Simulation summary

At the r2SCAN level, AgCuHgS4Si [I-4] shows a calculated smallest direct gap of 0.618 eV. At the DD-r²SCANH level, geikielite (MgO3Ti) [R-3] (under uniaxial strain of -4.5% in the [0001] direction) shows a calculated smallest direct gap of 5.944 eV. In the lab, unstrained MgO3Ti (R-3) shows a band gap of 3.7 eV (298 K). At the HSE06 level, CdMgTe4Zn2 [P3m1] shows a calculated smallest direct gap of 1.824 eV. At the r2SCAN level, Al3N8Sc4Y [R3m] shows a calculated smallest direct gap of 1.671 eV. At the PBEsol+D3(BJ) level, Al3GaN4 [C2/m] (-1.5% isotropic strain within the (001) plane) shows a calculated smallest direct gap of 3.723 eV. Experimentally, Al0.75Ga0.25N (alloy, wurtzite, P63mc) has a band gap of 5.25 eV (film, 300 K, deep-UV photoluminescence). According to HSE06+D3(BJ), CuNCO [Cmcm] has a calculated smallest direct gap of 3.499 eV, a hole mass (harmonic mean over directions) of 1.148 m_e, a shear modulus (Hill average) of 13.41 GPa, a Young's modulus (Hill average) of 33.95 GPa and a Poisson's ratio (Hill average) of 0.266. At the DD-r²SCANH+SOC level, CdHgMg2S2Se2 [Pmm2] (-1.5% isotropic strain within the (010) plane) shows a calculated smallest direct gap of 2.478 eV. At the HSE06 level, TaNO [I41md] shows a calculated smallest direct gap of 3.096 eV. In experiments on TaNO (C2/m), the smallest direct gap is 2.59 eV (powder, optical).